sulvanite Cu3VS4 (P-43m)
functional: r2SCAN
volume per atom: 19.4 A^3/atom
experimental value: volume 19.59 Å³/atom (diffraction)